Simulation summary

At the r²SCAN+rVV10 level, PdCd8Sn7Sb8As8 in P1 shows a shear modulus of elasticity of 17 GPa and an E of 45 GPa. According to TASK, Ga₂SiS in I-42d, tetragonal has a theoretical smallest vertical gap minus fundamental gap at the TASK level of 0.23 eV. At the DFT-r2SCAN level, C15 TaV₂ in Fd-3m, cubic shows a shear modulus of elasticity of 31 GPa and an E of 89 GPa. Experiment gives TaV2 (Fd-3m) a shear modulus of 47.8 GPa (10 K, resonant ultrasound spectroscopy). Experiment gives TaV2 (alloy, Im-3m) a Young's modulus of 143.8 GPa (295 K, resonant ultrasound spectroscopy). According to DFT-r2SCAN, Hf₅Se in C2/m, monoclinic has a net spin moment of 0.00 μ_B/atom. At the r²SCAN, against HSE06's band edges level, hydrogen at an interstitial site in brookite titanium(IV) oxide in Pbca, orthorhombic shows a donor level below the CBM of 0.12 eV, a min(E_T − E_V, E_C − E_T) for the deepest defect level of 0.12 eV and a formation energy of interstitial H⁺ with the Fermi level at the valence band maximum (H₂ gas reference) of -2.25 eV. According to DFT-r2SCAN, a neutral nitrogen vacancy in MgTi₄N₅ in R-3m, rhombohedral (N-rich) has an E_form of 2.85 eV. At the DFT-r2SCAN level, CaCu₂SnSe₄ in I-4, tetragonal shows a volumetric mass density of 4.83 g/cm³, an energy relative to the most stable decomposition products of 126 meV per atom and an E_coh per atom of 3.63 eV per atom. According to DFT-r2SCAN, kesterite-type copper zinc tin selenide has an enthalpy of formation of -0.48 eV per atom. Measurements on it find a formation enthalpy of -392 kJ/mol (calorimetry of direct synthesis from the elements).